formula; symmetry; system; measured; method; remark; result
MgCr4O7; C2/c; -; -; r²SCAN; -; largest on-site spin moment 2.960 Bohr magnetons
copper(II) fluoride (CuF2); -; two-dimensional (2D) nanosheet, on the lattice of AgF2; -; r²SCAN; -; largest on-site spin moment 0.752 Bohr magnetons
nickel fluoride (NiF2); -; two-dimensional (2D) nanosheet; -; HSE06; -; largest on-site spin moment 1.790 Bohr magnetons
Sr3Co2O5; Immm; -; -; PBE+U; -; largest on-site spin moment 2.550 Bohr magnetons
Cd3V2O7; Cmc21; -; -; PBE+U; -; largest on-site spin moment 1.030 Bohr magnetons
Eu2Ru6Co9Ga2; R-3m; -; -; PBE+U; -; largest on-site spin moment 6.700 Bohr magnetons
K2MgMnF6; P4/mmm; -; -; PBE+U; -; largest on-site spin moment 4.650 Bohr magnetons
CdMn3V4O12; C2/m; -; -; r²SCAN; -; largest on-site spin moment 4.350 Bohr magnetons
rutile iron(II) fluoride; P42/mnm; -; ordered moment 4.05 μB (rutile, powder, for Fe, neutron diffraction); PBEsol; -; largest on-site spin moment 3.487 Bohr magnetons
MnP-type iron monophosphide; -; +3% biaxial strain in the (010) plane; unstrained FeP (MnP type, Pnma): ordered moment 0.41 μB (for Fe, double-helix order); PBEsol; -; "largest on-site spin moment 0.627 Bohr magnetons; strain energy 25.88 meV/atom; mean in-plane normal stress in the tension-positive convention 12.40 GPa"
Fe6InGe6; P6/mmm; -; -; PBE; -; largest on-site spin moment 1.940 Bohr magnetons
Li2FeTe2; P-4m2; -; -; HSEsol; not the ground state; largest on-site spin moment 3.588 Bohr magnetons
YNi2Ga3; P6/mmm; -; -; PBE; -; largest on-site spin moment 0.000 Bohr magnetons
LiYCo2F8; I422; -; -; r²SCAN; -; largest on-site spin moment 2.770 Bohr magnetons
Co2WMoO8; P2; -2.4% uniaxial strain along [100]; -; PBE; -; "largest on-site spin moment 2.543 Bohr magnetons; strain energy 3.150 meV/atom; axial stress under uniaxial loading (tensile positive) -3.575 GPa"
VO; R-3m; +1% uniaxial strain along [0001], other dimensions held; -; mBJ; -; largest on-site spin moment 2.462 Bohr magnetons
Sr3Mn2O8; R-3m; -; -; HSE03; -; largest on-site spin moment 1.789 Bohr magnetons
CrTiCN; R3m; -3% biaxial strain in the (0001) plane; -; PBEsol; doubtful; largest on-site spin moment 0.653 Bohr magnetons
W2Co3P; P63/mmc; -; -; PBE; -; largest on-site spin moment 0.000 Bohr magnetons
EuAu2CdGe; P4/nmm; -; -; PBE+U; -; largest on-site spin moment 6.750 Bohr magnetons
Gd3Zn2Si3; Cmcm; -; -; PBE+U; -; largest on-site spin moment 7.060 Bohr magnetons
Co2InAsO6; R3; -; -; r²SCAN; -; largest on-site spin moment 2.640 Bohr magnetons
BaMnGe3O9; P-6c2; -; -; PBE+U; -; largest on-site spin moment 3.060 Bohr magnetons
NiAgCu2; P-3m1; -; -; WC; doubtful; largest on-site spin moment 0.234 Bohr magnetons